GaBP2 [#115] by evGW@r²SCAN -> calculated band gap 1.50 eV
GaClBr2 [P1], on the lattice of InClBr2 by HSE06+D3(BJ) -> calculated band gap 3.59 eV
CdI2-type vanadium ditelluride by PBEsol+SOC -> calculated band gap 0.00 eV
La2MnO4 [I4/mmm], at 16 GPa by HSE06 hybrid DFT -> calculated band gap 2.36 eV
GaAl3As3Sb [#156] by DFT-LDA -> calculated band gap 0.18 eV
rutile-type silica, uniaxial strain ε = -3% along [100] by HSE06 hybrid DFT -> calculated band gap 7.87 eV [experimental value: unstrained SiO2 (P42/mnm): optical gap = 8.75 eV (single crystal, 290 K, optical absorption threshold)]
ordered ZnS0.75Te0.25 [#121] by HISS+SOC -> calculated band gap 3.00 eV
vanadium pentasulfide (V2S5) [#11], +1% (001) biaxial strain by r²SCAN+rVV10 (remark: doubtful: the gap is so narrow that the bands may be crossed or inverted) -> calculated band gap 0.05 eV